## rock-salt BaS, under biaxial strain of +0.5% in the (001) plane
GGA-PBEsol results
remark: without LO-TO splitting
highest phonon wavenumber at q = 0 (without LO–TO splitting): 151 cm⁻¹
observed: unstrained BaS (Fm-3m): highest zone-centre phonon 150 cm⁻¹ (infrared reflection TO mode)

## Ti2MnFe (space group P4/mmm), +2.25% biaxial strain in the (001) plane
CHGNet 0.3.0 (machine-learned potential) results
remark: without LO-TO splitting
highest phonon wavenumber at q = 0 (without LO–TO splitting): 253 cm⁻¹

## Nb6HfN7 (space group #166)
PET-OMat-S (machine-learned potential) results
remark: without LO-TO splitting
highest phonon wavenumber at q = 0 (without LO–TO splitting): 536 cm⁻¹

## ordered HgSe0.5S0.5 (space group #115), (100) plane strained biaxially by -3.6%, remaining dimensions unchanged
LDA results
remark: without LO-TO splitting
highest phonon wavenumber at q = 0 (without LO–TO splitting): 279 cm⁻¹

## LaSc2S4Cl (space group P4/mmm)
r²SCAN results
remark: without LO-TO splitting
highest phonon wavenumber at q = 0 (without LO–TO splitting): 340 cm⁻¹

## ZnMg2O3 (space group #139), +0.8% [100] uniaxial strain
LDA results
remark: without LO-TO splitting
highest phonon wavenumber at q = 0 (without LO–TO splitting): 573 cm⁻¹

## ordered Ga0.5Al0.5P (space group #31)
GGA-PBEsol results
remark: without LO-TO splitting
highest phonon wavenumber at q = 0 (without LO–TO splitting): 442 cm⁻¹

## InPO3 (space group R3m)
rev-vdW-DF2 results
remark: without LO-TO splitting
highest phonon wavenumber at q = 0 (without LO–TO splitting): 983 cm⁻¹

## CaSO4 (space group #216), +2% [111] uniaxial strain, lateral dimensions fixed
GGA-PBE results
remark: without LO-TO splitting
highest phonon wavenumber at q = 0 (without LO–TO splitting): 1045 cm⁻¹
observed: unstrained CaSO4 (Cmcm): highest zone-centre phonon 1160 cm⁻¹ (Raman)

## HfSnO4 (space group Cmmm)
GGA-PBE results
remark: without LO-TO splitting
highest phonon wavenumber at q = 0 (without LO–TO splitting): 738 cm⁻¹

## Te-I, under biaxial strain of +2% in the (0001) plane
r²SCAN+D3(BJ) results
remark: without LO-TO splitting
highest phonon wavenumber at q = 0 (without LO–TO splitting): 142 cm⁻¹
observed: unstrained Te (P3221): highest zone-centre phonon 142 cm⁻¹ (Raman)

## ordered InSe0.75S0.25 (space group #221), +1.5% [111] uniaxial strain
r²SCAN results
remark: without LO-TO splitting
highest phonon wavenumber at q = 0 (without LO–TO splitting): 151 cm⁻¹

## Sc2ZnPb (space group P4/mmm), +3% uniaxial strain along [100]
GGA-PBEsol results
remark: without LO-TO splitting
highest phonon wavenumber at q = 0 (without LO–TO splitting): 231 cm⁻¹

## ordered Sc0.25In0.25Al0.5N (space group #82), under biaxial strain of -2% in the (001) plane
GGA-PBEsol results
remark: without LO-TO splitting
highest phonon wavenumber at q = 0 (without LO–TO splitting): 691 cm⁻¹

## AlGa2P3 (space group #156), under biaxial strain of -1.2% in the (0001) plane
GGA-PBEsol results
remark: without LO-TO splitting
highest phonon wavenumber at q = 0 (without LO–TO splitting): 469 cm⁻¹

## MgSiO3 (space group C2/m), +3% biaxial strain in the (100) plane
LDA results
remark: without LO-TO splitting
highest phonon wavenumber at q = 0 (without LO–TO splitting): 1003 cm⁻¹
observed: unstrained MgSiO3 (R-3): highest zone-centre phonon 802 cm⁻¹ (powder, 293 K, Raman spectroscopy)

## W3VGe2Si6 (space group #8)
PET-MAD-S 1.6 (machine-learned potential) results
remark: without LO-TO splitting
highest phonon wavenumber at q = 0 (without LO–TO splitting): 426 cm⁻¹

## WTi (space group #65), -1.5% [010] uniaxial strain
PET-MAD-S 1.6 (machine-learned potential) results
remark: without LO-TO splitting
highest phonon wavenumber at q = 0 (without LO–TO splitting): 226 cm⁻¹

## CuPt-ordered In0.5Al0.5P, under biaxial strain of -3% in the (0001) plane
GGA-PBE results
remark: without LO-TO splitting
highest phonon wavenumber at q = 0 (without LO–TO splitting): 419 cm⁻¹

## Ni3Pt4Mn (space group #99)
PET-OMat-S (machine-learned potential) results
remark: without LO-TO splitting
highest phonon wavenumber at q = 0 (without LO–TO splitting): 231 cm⁻¹

## hcp Ag (space group P63/mmc)
GGA-PBEsol results
remark: without LO-TO splitting
highest phonon wavenumber at q = 0 (without LO–TO splitting): 178 cm⁻¹

## NaAsF6 (space group #225)
GGA-PBEsol results
remark: doubtful; without LO-TO splitting
highest phonon wavenumber at q = 0 (without LO–TO splitting): 663 cm⁻¹

## TiSiC2 (space group P63mc), +1.5% biaxial strain in the (0001) plane
PET-MAD-S 1.6 (machine-learned potential) results
remark: without LO-TO splitting
highest phonon wavenumber at q = 0 (without LO–TO splitting): 814 cm⁻¹

## zinc-blende Sn0.5Ge0.5
GGA-PBEsol results
remark: without LO-TO splitting
highest phonon wavenumber at q = 0 (without LO–TO splitting): 230 cm⁻¹

## ordered Sn0.5Ge0.5O2 (space group #65), pressurized to 2.5 GPa
rigid-ion Morse (force field) results
remark: without LO-TO splitting
highest phonon wavenumber at q = 0 (without LO–TO splitting): 931 cm⁻¹

## ordered Sr0.5Ca0.5SnO3 (space group #225)
GGA-PBEsol results
remark: without LO-TO splitting
highest phonon wavenumber at q = 0 (without LO–TO splitting): 833 cm⁻¹

## ordered In0.5Ga0.5Sb (space group #156)
GGA-PBEsol results
remark: without LO-TO splitting
highest phonon wavenumber at q = 0 (without LO–TO splitting): 207 cm⁻¹

## half-Heusler SnNiHf (space group #216), -4.5% [111] uniaxial strain, lateral dimensions fixed
GGA-PBE results
remark: without LO-TO splitting
highest phonon wavenumber at q = 0 (without LO–TO splitting): 256 cm⁻¹

## GaAlS3 (space group #161)
PET-OMat-S (machine-learned potential) results
remark: without LO-TO splitting
highest phonon wavenumber at q = 0 (without LO–TO splitting): 369 cm⁻¹

## rutile TiO2, under biaxial strain of +1% in the (001) plane
GGA-PBEsol results
remark: without LO-TO splitting
highest phonon wavenumber at q = 0 (without LO–TO splitting): 776 cm⁻¹
observed: unstrained TiO2 (rutile, P42/mnm): highest zone-centre phonon 826 cm⁻¹ (Raman-active B2g mode)

## α-NiS (space group P63/mmc), +2% uniaxial strain along [1-100], other dimensions held
SevenNet-l3i5 (machine-learned potential) results
remark: without LO-TO splitting
highest phonon wavenumber at q = 0 (without LO–TO splitting): 288 cm⁻¹
observed: unstrained NiS (R3m): highest zone-centre phonon 370 cm⁻¹ (Raman)

## orthorhombic Ca2Si
GGA-PBEsol results
remark: without LO-TO splitting
highest phonon wavenumber at q = 0 (without LO–TO splitting): 263 cm⁻¹